{"compound": "SnInCu", "space_group": "F-43m", "method": "DFT (r2SCAN)", "E_form [eV/atom]": 0.0}
{"compound": "Hf4Ni3Au", "space_group": "Pm", "method": "SevenNet-l3i5 (machine-learned potential)", "lowest zone-centre optic mode frequency (negative when imaginary) [cm^-1]": 52.18}
{"compound": "Ga5CoU", "space_group": "P4/mmm", "system": "biaxial ε∥ = +1%, (001) plane", "method": "DFT (r2SCAN)", "perpendicular strain ε⊥ along the (001) normal [%]": -0.680}
{"compound": "CSe2", "space_group": "P42/mnm", "method": "HSE06+D3", "volume per atom [Å3/atom]": 36}
{"compound": "Fe4ReY", "space_group": "F-43m", "method": "BEEF-vdW", "net magnetization [μ_B/atom]": 1.5}
{"compound": "MgSiB4", "space_group": "Pmmm", "method": "MACE-MPA-0 (machine-learned potential)", "total-energy difference E − E(ordered P6/mmm) [meV per atom]": 16.59}
{"compound": "NiPdPtCo", "space_group": "P2/m", "method": "EAM (force field)", "shear modulus (VRH average) [GPa]": 60.79, "Hill-averaged Young's modulus [GPa]": 166.3, "VRH Poisson's ratio": 0.367, "longitudinal wave velocity of the polycrystalline aggregate [km s⁻¹]": 4.643, "transverse sound velocity vt of the polycrystalline aggregate [km s⁻¹]": 2.125, "Debye characteristic temperature from elastic data [K]": 303.8}
{"compound": "Ta2NiO6", "space_group": "Cmmm", "method": "SevenNet-0 (machine-learned potential)", "remark": "not the ground state", "volume per atom [Å3/atom]": 12, "measured": "Ta2NiO6 (P42/mnm): volume = 11.33 Å³/atom (diffraction)"}
{"compound": "ZnHg2BeTe4", "space_group": "R3m", "method": "DFT (r2SCAN)", "calculated energy gap [eV]": 0.6}
{"compound": "HgO", "space_group": "P3221", "method": "r2SCAN+D3(BJ)", "hole conductivity effective mass (directional harmonic mean) [m_0]": 1.561}
{"compound": "WTiN", "space_group": "P4/nmm", "method": "hybrid DFT (HSE06)", "E_form [eV/atom]": -1.0}
{"compound": "TiSiGe", "space_group": "Amm2", "system": "biaxial ε∥ = +0.75%, (010) plane", "method": "DFT (r2SCAN)", "length of lattice vector a [Å]": 3.641, "lattice parameter b [Å]": 3.574, "c-axis lattice parameter [Å]": 14.10, "density [g cm⁻³]": 5.381, "average nearest-neighbour interatomic distance [Å]": 2.550, "shortest Ge nearest-neighbour distance [Å]": 2.464}
{"compound": "ordered ScSbSe1.5Te1.5", "space_group": "Pm", "method": "HSEsol", "calculated minimum direct band gap [eV]": 0.730}
{"compound": "Al6Cu2CoRu", "space_group": "P3m1", "method": "PET-OMat-S (machine-learned potential)", "remark": "without LO-TO splitting", "top zone-centre optical mode [cm^-1]": 379}
{"compound": "NiIrMnV", "space_group": "Pmmm", "method": "DFT (r2SCAN)", "remark": "doubtful", "density of states within about 0.2 eV of the Fermi energy [states/eV per atom]": 0.780, "average electron speed at the Fermi level [10⁵ m/s]": 3.203, "degree of spin polarisation around EF [%]": -40.21, "shear modulus (VRH average) [GPa]": 95.16, "Hill-averaged Young's modulus [GPa]": 245.6, "maximum site-projected spin moment [μB]": 3.415}
{"compound": "InYI", "space_group": "P-3m1", "method": "DFT (r2SCAN)", "remark": "doubtful: it includes the strain energy of another functional's geometry", "E_form [eV/atom]": -1.1}